Simulation summary

(010)-oriented Ag1 Al1 Cd1 Te3 surface in Cm, slab thickness = 8.9 Å by PBEsol → calculated smallest direct gap 1.360 eV
La2 O6 Sc1 Y1 in Pm by M06-HF → calculated widest gap near the Fermi level 11.97 eV, calculated gap between filled and empty levels 11.97 eV
(110)-oriented Al3 Mn1 Ni2 surface in P4/mmm, slab thickness = 5.9 Å by MACE-MPA-0 (machine-learned potential) → surface energy 1.61 J/m2
Au2 K1 P1 Se4 in I222, Si at the P position (Si$_{\mathrm{P}}$), 1 out of 4 by r²SCAN → substitution energy -0.78 eV
As1 In1 S3, P at the As position (P$_{\mathrm{As}}$) in a sheet, 1 out of 4 by LDA → ionization potential 5.99 eV
Ru1 Zn4 in I4/m, Cd at the Zn position (Cd$_{\mathrm{Zn}}$), 1 out of 20 by r²SCAN → substitution energy 0.66 eV
(110)-oriented Cu8 Fe1 surface in I4/mmm, slab thickness = 10.7 Å by PBEsol (remark: not the ground state) → density of states within about 0.2 eV of the Fermi level 0.655 states/eV per atom, spin polarisation near the Fermi level -50.50 %, largest spin moment on one atom 2.691 μB
(010)-oriented Ag2 Ba1 Ge1 S4 surface in I222, slab thickness = 10.3 Å by r²SCAN → calculated band gap 1.59 eV [lab value: bulk Ag2 Ba1 Ge1 S4 (I-42m): band gap 2.02 eV (powder, UV-Vis-NIR diffuse reflectance)]
CrPd6Sn in P4/mmm, neutral Pd vacancy (next to 8 Pd and 4 Sn), 32-atom cell by mBEEF → density of states within about 0.4 eV of the Fermi level 0.891 states/eV per atom, spin polarisation near the Fermi level 38.04 %, net spin moment of the cell 13.46 μB, largest spin moment on one atom 3.577 μB
Ni2Cu in C2/c, (001) surface, 4.0 Å film by r2SCAN+rVV10 → magnetic moment 0.52 μB/atom
Ag2 Pd9 Sc1 in P4/mmm, neutral Sc antisite on the Pd site (Sc$_{\mathrm{Pd}}$) (site 3 of 4), calculated in a cell of 24 atoms by HSE06 → density of states within about 0.4 eV of the Fermi level 0.404 states/eV per atom
Bi1 O7 Sb1 Si2 in C2 by HSE06 → density 5.522 g/cm³, mean distance to the nearest neighbour 1.728 Å, lattice constant a 6.981 Å, lattice constant b 9.394 Å, lattice constant c 4.644 Å, β of the conventional cell 99.82 °
V2W2S5Te3 in P3m1, neutral Cu at an interstitial site, supercell size: 36 atoms by LDA → density of states within about 0.4 eV of the Fermi level 0.481 states/eV per atom, spin polarisation near the Fermi level -8.92 %, net spin moment of the cell 2.551 μB, largest spin moment on one atom 0.407 μB
Al5 Co1 Sc3 in Amm2, neutral Al vacancy (V$_{\mathrm{Al}}$) (6-fold site), 36-atom simulation cell, with respect to the elemental phases by r²SCAN → formation energy 2.23 eV
Cs2VOF5 in I4mm, (100) surface, 6.2 Å film by PBEsol → calculated smallest direct gap 3.041 eV
C14 TaCo$_2$ in P6$_3$/mmc by HSE06 → largest spin moment on one atom 2.217 μB
HfTiSi in P31m, neutral Hf vacancy, 27-atom cell by HSE06 → density of states within about 0.4 eV of the Fermi level 0.523 states/eV per atom
(11-20)-oriented Ag1 Mg1 Sc4 Zn2 surface in R-3m, slab thickness = 11.9 Å by HSE06 → calculated band gap 0.00 eV
Ga3 Ge1 Pd4 Y2 in P-4m2, neutral Pd vacancy (V$_{\mathrm{Pd}}$) (site 3 of 3), 30-atom simulation cell, with respect to the elemental phases by HSE06 (remark: doubtful: it includes the strain energy of another functional's geometry) → formation energy 1.81 eV
(110)-oriented Co1 Rh1 Sn1 Zn1 surface in F-43m, slab thickness = 8.6 Å by PBEsol → magnetic moment 0.08 μB/atom
(100)-oriented Nb4 Ti4 Zn1 surface in I4/mmm, slab thickness = 14.0 Å by BEEF-vdW → density of states within about 0.2 eV of the Fermi level 1.324 states/eV per atom
Ga2 Pb7 in P-31m by PET-MAD-S 1.6 (machine-learned potential) → bulk modulus 43 GPa
S7 Se1 Sn3 Ta1 in P3m1, neutral S vacancy (V$_{\mathrm{S}}$) (site 5 of 7), calculated in a cell of 36 atoms by r2SCAN+D3(BJ) → mean outward shift of the defect site's first shell of neighbours 0.025 Å, largest shift of a host atom 0.695 Å
Ag5 Rh4 in I4/mmm by PBEsol → formation energy 0.29 eV/atom
V3W3Mo in P-1, (001) surface, 12.1 Å film by MACE-MPA-0 (machine-learned potential) → surface energy 3.82 J/m2
(10-10)-oriented Ge3 Ir2 Ti3 surface in P-62m, slab thickness = 18.3 Å by HSE06 → work function 4.69 eV
Bi1 Sb1 Se1 Te2 in Cm by HISS → electron effective mass 0.11 m_e
(111)-oriented Cu3 Sn1 surface in Pm-3m, slab thickness = 6.6 Å by HSE06 (remark: doubtful) → density of states within about 0.2 eV of the Fermi level 0.256 states/eV per atom
ordered InSe$_{0.5}$S$_{0.5}$ in Pmn2$_1$ by MACE-MPA-0+D3(BJ) (machine-learned potential) → lowest optical phonon at the zone centre (negative if imaginary) 19.89 cm⁻¹
Nb2PtNi in P4/mmm, neutral Pt-on-Nb antisite, 32-atom cell, from the pure elements by BEEF-vdW (remark: doubtful: it includes the strain energy of another functional's geometry) → formation energy -0.14 eV
Mn1 Ni6 Zn1 in P-6m2, neutral Mn antisite on the Ni site (Mn$_{\mathrm{Ni}}$) (site 1 of 2), calculated in a cell of 24 atoms by PBEsol → mean outward shift of the defect site's first shell of neighbours 0.013 Å, largest shift of a host atom 0.070 Å
SrZn2As2, (100) film, about 8 Å thick (on the ordered crystal's own axes), with Sb for the outermost As by PBEsol → density of states within about 0.2 eV of the Fermi level 0.355 states/eV per atom